Computed values

tetragonal MgSnN₂ (space group P-4m2) by HSE06 -> theoretical energy band gap 2.03 eV [observed: MgSnN2 (alloy, Fm-3m): band gap 2.3 eV]
trigonal Bi₂Ga₂Se₅ (space group P-3m1) by r2SCAN+D4 -> formation energy -0.51 eV atom⁻¹